Crystal & Symmetry & experiment & Method & Volume [Å³ per atom] \\
\hline
cubic As$_2$Si & - & volume 18.21 Å³/atom (diffraction) & LAK & 19 \\
tetragonal Ag$_2$Lu & I4/mmm & - & r2SCANh & 20 \\